Calculated properties

Crystal  Space group  Theory  Cell length a [Å]  b lattice parameter [Å]  Unit-cell edge length c [Å]  β [°]  expt.
AuCl3  P21/c  HSE06+D3  6.506  10.872  6.476  114.20  a = 6.57, b = 11.04, c = 6.44 Å (X-ray cell quoted from Acta Cryst. 11, on the paper's own axes)